Calculated properties

* lutetium carbodiimide (Lu2(CN2)3) (space group R32): a fit to the RPA's screening (on r2SCAN's bands) screening wavenumber 1.29 Å⁻¹
* Sc9Sn3N2 (scandium tin nitride) (space group P-3m1): r2SCAN meta-GGA ΔEf -1.05 eV per atom
* Zn2HfO4 (space group P4122), (001) surface: r2SCAN meta-GGA surface energy σ 1.21 J m-2
* intermetallic TiPt4Zn3 (space group Pmma), (221) surface plane: r2SCAN meta-GGA WF 4.80 eV
* ErFe6Ge6 (space group P6/mmm): r2SCAN meta-GGA bulk modulus K 130 GPa
* SnVO(PO4) (space group P-1): Boltzmann equation in r2SCAN+U (remark: without scattering by spins) r2SCAN+U anisotropy ratio (max/min) of the lattice thermal conductivity at 300 K 1.32, lattice thermal conductivity along the least conductive direction at 300 K (r2SCAN+U) 2.10 W m-1 K-1, Tr(κph)/3 at 300 K from the phonon Boltzmann equation at the r2SCAN+U level 2.51 W m-1 K-1
* KCuO (potassium copper oxide) (space group I4/mmm): HSE06 with independent particles Abbe number from the HSE06 band structure 11.7, electronic dielectric constant ε∞ (HSE06, IPA) 3.32, HSE06 absorption coefficient at 193 nm 39.39 per μm
* BaHg (space group Pm-3m): r2SCAN meta-GGA magnetization M 0.00 μB/atom
* AuSbF6 (space group P-1): r2SCAN meta-GGA rigidity modulus 5 GPa, E-modulus 14 GPa
* Zn2GeTe4 (space group I-4): HSE06 hybrid DFT ΔEf -0.36 eV per atom
* CaGdAl4 (space group F-43m): r2SCAN, with independent particles Im(ñ) of the film at 193 nm 2.09, film n at 193 nm 0.70, layer thickness d (OD = 3, λ = 193 nm) 55 nm
* ZrTi3N4 (zirconium titanium nitride) (space group R-3m): linear response in r2SCAN electron-phonon coupling parameter λel-ph 0.78
* Heusler ScNi2In: Meep, on r2SCAN wire-grid polarizer extinction ratio at 365 nm 25.5 dB, wire-grid polarizer transmittance at 365 nm 65 %
* Ti3ZnN (titanium zinc nitride) (space group Cmcm), (010) surface plane: r2SCAN+rVV10 WF 4.09 eV
* LaSbS3 (space group P21/c): r2SCAN meta-GGA ion-clamped dielectric constant (r²SCAN) 7.05
* BaLaCuTe3 (barium lanthanum copper telluride) (space group Pnma): a fit to the RPA's screening (on r2SCAN's bands) screening wavenumber 1.19 Å⁻¹
* delafossite silver gallium oxide (space group R-3m): r2SCAN meta-GGA bulk modulus K 160 GPa; vs expt.: bulk modulus 172 GPa (delafossite, powder, high-pressure X-ray diffraction)
* SrCa5O6 (strontium calcium oxide) (space group C2/m): HSE06 hybrid DFT theoretical smallest direct gap 5.48 eV, D_calc 3.70 g cm⁻³, E_hull (compound itself excluded from the hull) 18 meV atom⁻¹
* chalcopyrite zinc tin phosphide (space group I-42d): r2SCAN meta-GGA κL along a at 300 K (BTE, r2SCAN) 37.87 W m-1 K-1, lattice thermal conductivity along the b axis at 300 K (BTE, r2SCAN) 37.87 W m-1 K-1, c-axis lattice thermal conductivity at 300 K from the Boltzmann transport equation with r2SCAN 38.85 W m-1 K-1, thermal-conductivity-weighted median phonon mean free path at 300 K from r2SCAN BTE calculations 415.1 nm, lattice contribution to the thermal conductivity at 300 K (directional average, single isotope per element, r2SCAN + BTE) 43.63 W m-1 K-1, τ_4ph⁻¹/τ_tot⁻¹ for heat-carrying modes (r2SCAN-BTE, T = 300 K) 14.5 %; vs expt.: thermal conductivity 4.2 W/(m K) (polycrystal, 300 K, flash thermal diffusivity)
* Ba2CuO3 (barium copper oxide) (space group Immm): rev-vdW-DF2 mean atomic volume 17.0 Å³ per atom
* intermetallic GdFe4Ga8 (space group I4/mmm): r2SCAN meta-GGA (remark: the magnetic order is undecided) maximum local magnetic moment 7.14 μB, magnetization 0.10 T, absolute value of the spin polarization at EF 37 %, energy by which FM order is favored over the best competing order -9 meV per magnetic atom
* intermetallic Fe3Ni2 (space group P4/mmm): r2SCAN+DMFT at 600 K with a fixed double counting, paramagnetic, with an assumed rate for phonons ρ_DMFT(600 K) 74 uOhm cm, DFT+DMFT thermopower S(600 K) -3.4 μV/K
* lithium niobite (LiNbO2): HSE06 hybrid DFT theoretical electronic band gap 2.41 eV
* La2Si3O9 (space group P6_3/m): DD-r2SCANH with spin-orbit coupling lowest direct band-to-band transition energy minus band gap in DD-r2SCANH 0.24 eV
* ZnN4H8Cl2 (space group C2/m): r2SCAN+rVV10 D_calc 2.42 g cm⁻³, E_hull (compound itself excluded from the hull) 150 meV atom⁻¹, energy of cohesion 3.30 eV per atom
* Pb15TiO17 (lead titanium oxide) (space group Pmm2): r2SCAN meta-GGA ion-clamped dielectric constant (r²SCAN) 5.71
* β-VTeO4: HSE06 hybrid DFT theoretical smallest direct gap 3.55 eV, theoretical Eg (with SOC) 3.49 eV
* HfZrCN (space group R3m): Ziman's formula (on r2SCAN's electron-phonon coupling, with PBEsol's spin-orbit correction) relative increase in electron-phonon resistivity with temperature at 300 K in r²SCAN (spin-orbit correction included, if any) 0.467 % per K
* AlGeO3 (space group C2/m), carriers: electrons: PBEsol, with HSE06's band energies μe (best axis, full e–ph matrix elements) 47 cm² V⁻¹ s⁻¹, electron weighted mobility μw (mobility × DOS mass^(3/2)) 29 cm² V⁻¹ s⁻¹, τm (electrons) 18 fs, magnitude of the thermoelectric power α for electron doping of 10¹⁸ cm⁻³ within that model 420 μV/K, share of electron resistivity from LA and TA phonon scattering (nearest 5%) 10 %, m*_DOS (electrons, HSE06 bands) 0.83 mₑ
* Ti3Mn (space group Fm-3m): r2SCAN meta-GGA D_calc 4.99 g cm⁻³, E_hull (compound itself excluded from the hull) -2 meV atom⁻¹, energy of cohesion 4.38 eV per atom, density of states at the Fermi level 0.93 per eV per atom
* Y3GaO6 (space group Cmc21): phonons at Γ and the response to a field (r2SCAN) zero-frequency dielectric constant ε(0) given to AMSET 13.4, effective energy of the polar optical phonons 68 meV
* PbTaSe2 (lead tantalum selenide) (space group P-6m2): r2SCAN meta-GGA transport spin polarization (negative if minority spins dominate) 0.00 %, smallest principal plasma frequency 2.33 eV, ωp (maximum over directions) 4.67 eV, ρ × λ 21.3 10⁻¹⁶ Ω m², minimum ρλ over the transport axes 16.4 10⁻¹⁶ Ω m², highest ρλ among the transport axes 52.2 10⁻¹⁶ Ω m²